Crystal & Symmetry & System & Method & Volume [Å³/atom] & experimental value \\
\hline
HfTa2Nb3N6 & P-6m2 & - & GGA-PBEsol & 10.6 & - \\
Ca3Zn3BiSb2H3 & R3, no. 146 & - & r²SCAN+SOC & 20.0 & - \\
2H-tantalum disulfide & - & (0001)-plane biaxial strain: +3% & rev-vdW-DF2 & 19.8 & unstrained TaS2 (P63/mmc): volume 19.18 Å³/atom (diffraction) \\
HfWSi2C4 & P3m1, no. 156 & - & SG4 & 12.1 & - \\
La2GaSi3 & C2, no. 5 & - & r²SCAN+SOC & 22.2 & - \\
CaPdF6 & Fm-3m, no. 225 & - & r²SCAN & 17.8 & CaPdF6 (R-3): volume 14.18 Å³/atom (diffraction) \\
HfZrMo2Si2 & Cm, no. 8 & - & GGA-PBEsol & 16.2 & - \\
bismuth dioxide & C2/c, no. 15 & - & r²SCAN & 14.3 & volume 13.98 Å³/atom (diffraction) \\